1. IO6PtRb (P312, No. 149), (11-20) plane strained biaxially by +1.6%: PBEsol volume 17 Å³/atom
2. ordered Ga0.25Sc0.75N (C2/m, No. 12): PBEsol volume 11 Å³/atom
3. manganese monotelluride (Cmc2_1, No. 36), (100) plane strained biaxially by -1.2%: r²SCAN volume 31 Å³/atom; vs measured: unstrained MnTe (P63/mmc): volume = 26.62 Å³/atom (diffraction)
4. CaGe4O9 (C2, No. 5): rigid-ion Morse (force field) volume 13 Å³/atom